Calculated properties

When Ag2HgSnS4 in I-42m, #121 is calculated with DFT-r2SCAN, the G is 14 GPa and the modulus of elasticity is 39 GPa. When MgSc2Hf2TiN6 in C2/m is calculated with DFT-r2SCAN, the volumetric mass density is 7.60 g cm⁻³, the E_hull (compound itself excluded from the hull) is 32 meV atom⁻¹, the cohesive energy (E_coh) is 6.59 eV atom⁻¹ and the DOS(EF) is 0.24 per eV per atom. We ran r²SCAN+U on Cu3Ti2O6 in C2/m and found that its average volume per atom is 12 A^3/atom. When SiSF8 in R3, #146 is calculated with the Bethe-Salpeter equation for an X-ray absorption spectrum (on r²SCAN's bands), the X-ray absorption cross section at the first maximum of the sulfur K edge from the Bethe–Salpeter equation is 1.45 Mb. We ran DFT-r2SCAN on ScGa2RhO6 in P-3m1, #164 and found that its B0 is 216 GPa. We ran r²SCAN+rVV10 on La3Mg2P2Se2 in R-3m and found that its average volume per atom is 25 A^3/atom. We ran G0W0@HSE06 with spin-orbit coupling on TlBiSe2 in R-3m (start: HSE06) and found that its G0W0 class margin is 0.06 eV and its signed inversion gap at the G0W0 level (negative when bands are inverted) is 0.06 eV. When Hg2SiTe4 in I-42m, #121 (carriers: holes, per-atom: 0.1) is calculated with DFT-r2SCAN, the logarithmic average phonon frequency ω_log at 0.1 holes per atom in r2SCAN is 5.6 meV. When Zr8Tc in C2/m, #12 is calculated with linear response in r²SCAN, the electron-phonon coupling constant λ is 0.80. We ran DFT-HSE06 on Y2SnS5 in Imm2, #44 and found that its computed smallest direct gap is 2.46 eV. When FeOF in Pnma is calculated with r²SCAN+U, the magnetization M is 0.0 Bohr magnetons per atom. We ran DFT-r2SCAN on a (401) slab of Ga4Ge3O12 in C2/m, #12 and found that its surface energy is 1.3 J/m2. When ScTiCN in P4/mmm is calculated with DFT-r2SCAN, the B0 is 233 GPa. We ran r²SCAN+rVV10 on TlSe-type In0.5Ga0.5Te in I4/mcm, #140 and found that its average volume per atom is 30 A^3/atom. We ran r²SCAN's bands with HSE06's correction to the gap (with spin-orbit coupling) on Tl2InGaTe4 in P4/nbm, #125 (temperature: 600, carriers: electrons, doping: 19) and found that its computed Eg (with SOC) is 0.81 eV. In experiments on Tl2InGaTe4 (alloy, I4/mcm), the band gap is 0.85 eV (thermal gap from resistivity and Hall carrier density). We ran r²SCAN+rVV10 on As2TeS2 in C2, #5 and found that its ΔHf is -0.1 eV atom⁻¹. When Ti4Nb3Al in Im-3m, #229 is calculated with DFT-r2SCAN, the magnetization M is 0.0 Bohr magnetons per atom. When CsSr2LaNi8P8 in P4mm, #99 is calculated with DFT-r2SCAN, the ΔHf is -0.8 eV atom⁻¹. We ran DFT-r2SCAN on WRu3 in P63/mmc, #194 and found that its magnetization M is 0.0 Bohr magnetons per atom. We ran DFT-r2SCAN on Y3AlH in Pm-3m, #221 and found that its largest local moment is 0.21 μB, its magnetization is 0.23 T and its magnitude of the spin polarisation P at the Fermi energy is 3 %. When KAsS2 in R-3 is calculated with Boltzmann equation in r²SCAN+rVV10, the mode-averaged phonon linewidth normalized by frequency at 300 K in r2SCAN with van der Waals corrections is 9.1 %. We ran DFT-HSE06 on PbV4O12 in Pbcn, #60 and found that its computed smallest direct gap is 2.52 eV. When LiNbO3-type nickel titanate is calculated with DFT-r2SCAN, the B0 is 200 GPa. When SbAsTe2S in R3m is calculated with rev-vdW-DF2, the magnetization M is 0.0 Bohr magnetons per atom.